First-principles data

According to DFT (PBEsol), Sn substituting for In in InF3 [R-3c] (1 in 8) has a theoretical largest eigenvalue gap in the neighborhood of the Fermi level of 3.016 eV and a theoretical electronic gap between occupied and empty levels of 0.000 eV. As measured, undoped InF3 (R-3c) has a band gap of 8.2 eV.
At the r2SCAN+rVV10 level, I substituting for S in GeSSe [P3m1] (1 of 9 replaced) shows a theoretical largest eigenvalue gap in the neighborhood of the Fermi level of 0.206 eV and a theoretical electronic gap between occupied and empty levels of 0.000 eV.
At the WC level, GaAlSb2 [P-4m2] shows a theoretical largest eigenvalue gap in the neighborhood of the Fermi level of 0.664 eV and a theoretical electronic gap between occupied and empty levels of 0.664 eV.
According to r2SCAN+rVV10, a neutral Te-on-Mg antisite in PbMgSeTe [R3m] (cell size N_atoms = 28) has a theoretical largest eigenvalue gap in the neighborhood of the Fermi level of 0.658 eV and a theoretical electronic gap between occupied and empty levels of 0.658 eV.
At the PBE+D3 level, Mg substituting for Al (site 2 of 2) in InAl2N3 [Cmc21] (1 in 8) shows a theoretical largest eigenvalue gap in the neighborhood of the Fermi level of 2.151 eV and a theoretical electronic gap between occupied and empty levels of 0.000 eV.
According to HSE06@PBE, BaHgGeSe4 [Ama2] has a theoretical largest eigenvalue gap in the neighborhood of the Fermi level of 2.169 eV and a theoretical electronic gap between occupied and empty levels of 2.169 eV. As measured, BaHgGeSe4 (Ama2) has an optical gap of 2.49 eV (at an unstated temperature).
At the GFN1-xTB (tight binding) level, a neutral C-on-Si antisite (site 1 of 5) in SnSi5C6 [P3m1] (36-atom cell) shows a theoretical largest eigenvalue gap in the neighborhood of the Fermi level of 1.766 eV and a theoretical electronic gap between occupied and empty levels of 1.766 eV.
According to HSE06@PBE, a neutral Ga-on-In antisite (site 2 of 2) in In3GaP2As2 [Amm2] (cell size N_atoms = 32) has a theoretical largest eigenvalue gap in the neighborhood of the Fermi level of 0.726 eV and a theoretical electronic gap between occupied and empty levels of 0.726 eV.
According to B3LYP, the neutral S vacancy in Cd3ZnS4 [P-43m] (cell size N_atoms = 32) has a theoretical largest eigenvalue gap in the neighborhood of the Fermi level of 3.062 eV and a theoretical electronic gap between occupied and empty levels of 3.062 eV.
According to r2SCANh, the neutral Sc vacancy in rock-salt scandium mononitride [Fm-3m] (cell size N_atoms = 32) (remark: doubtful: the moment doesn't fit the electron count, so bands are partly filled on this k-mesh) has a theoretical largest eigenvalue gap in the neighborhood of the Fermi level of 1.057 eV, a theoretical electronic gap between occupied and empty levels of 0.000 eV, a total spin magnetic moment of the cell of 0.750 μB and a highest spin moment of any atom of 0.088 μB. Measurements on undoped ScN (Fm-3m) find a band gap of 0.9 eV.
According to r2SCAN+rVV10, the neutral P vacancy in B2NP [R3m] (cell size N_atoms = 28) has a theoretical largest eigenvalue gap in the neighborhood of the Fermi level of 0.986 eV and a theoretical electronic gap between occupied and empty levels of 0.986 eV.
According to HSEsol, Hf2Si3C5 [P3m1] has a theoretical largest eigenvalue gap in the neighborhood of the Fermi level of 1.787 eV and a theoretical electronic gap between occupied and empty levels of 1.787 eV.
According to HSE06@PBE, cristobalite-type BAsO4 [I-4] has a theoretical largest eigenvalue gap in the neighborhood of the Fermi level of 6.307 eV and a theoretical electronic gap between occupied and empty levels of 6.307 eV.
At the SCAN level, P substituting for Si in diamond cubic Si [Fd-3m] (1 in 32) shows a theoretical largest eigenvalue gap in the neighborhood of the Fermi level of 0.852 eV and a theoretical electronic gap between occupied and empty levels of 0.000 eV. Experimentally, undoped Si (diamond cubic, Fd-3m) has a band gap of 1.1 eV.
According to MS2, the neutral Ga vacancy in GaBS2 [P-6m2] (cell size N_atoms = 32) has a theoretical largest eigenvalue gap in the neighborhood of the Fermi level of 0.235 eV and a theoretical electronic gap between occupied and empty levels of 0.000 eV.
According to DFT (r2SCAN), the neutral Si vacancy (next to 1 Ge and 3 Si) in SiGe [Cm] (cell size N_atoms = 36) has a theoretical largest eigenvalue gap in the neighborhood of the Fermi level of 0.325 eV and a theoretical electronic gap between occupied and empty levels of 0.000 eV. In the lab, Si0.5Ge0.5 (alloy, amorphous) shows an optical gap of 1.43 eV (film, hydrogenated a-Si,Ge:H, about 50 at.% Ge, magnetron sputtered, Tauc plot).
At the hybrid DFT (HSE06) level, the neutral N vacancy (site 2 of 4) in GeSi2N4 [P21/m] (cell size N_atoms = 28) (remark: doubtful: a missing or small moment may come from starting with too little spin, or none) shows a theoretical largest eigenvalue gap in the neighborhood of the Fermi level of 1.988 eV, a theoretical electronic gap between occupied and empty levels of 0.000 eV, a total spin magnetic moment of the cell of 0.000 μB and a highest spin moment of any atom of 0.000 μB.
At the PBEsol+D3(BJ) level, B1 magnesia shows a theoretical largest eigenvalue gap in the neighborhood of the Fermi level of 4.925 eV and a theoretical electronic gap between occupied and empty levels of 4.925 eV. In experiments on it, the band gap is 7.8 eV (direct).
According to hybrid DFT (HSE06), a sheet of BAs has a theoretical largest eigenvalue gap in the neighborhood of the Fermi level of 1.141 eV and a theoretical electronic gap between occupied and empty levels of 1.141 eV.
At the AM05 level, Lu2Si4TaNbO16 [P-4m2] shows a theoretical largest eigenvalue gap in the neighborhood of the Fermi level of 2.696 eV and a theoretical electronic gap between occupied and empty levels of 2.696 eV.
At the DFT (PBE) level, BaSrHfZrO6 [P4/mmm] shows a theoretical largest eigenvalue gap in the neighborhood of the Fermi level of 3.401 eV and a theoretical electronic gap between occupied and empty levels of 3.401 eV.
At the HSE06@PBE level, C substituting for N (site 1 of 6) in InGa5N6 [Cm] (1 of 18 replaced) (remark: doubtful) shows a theoretical largest eigenvalue gap in the neighborhood of the Fermi level of 0.697 eV.
At the DFT (PBE) level, GaAl2N3 [P63mc] shows a theoretical largest eigenvalue gap in the neighborhood of the Fermi level of 3.025 eV and a theoretical electronic gap between occupied and empty levels of 3.025 eV. Measurements on GaAl2N3 (alloy, P63mc) find a band gap of 4.87 eV (film, optical transmittance and reflectance).
At the HSE06@PBE level, a neutral Cd-on-Se antisite in Cd3S2Se [P3m1] (cell size N_atoms = 24) shows a theoretical largest eigenvalue gap in the neighborhood of the Fermi level of 1.845 eV.